Simulation summary

1. chalcopyrite InAgTe2: r²SCAN+rVV10 average volume per atom 33.5 Å^3/atom [experiment: volume 33.02 Å³/atom (diffraction)]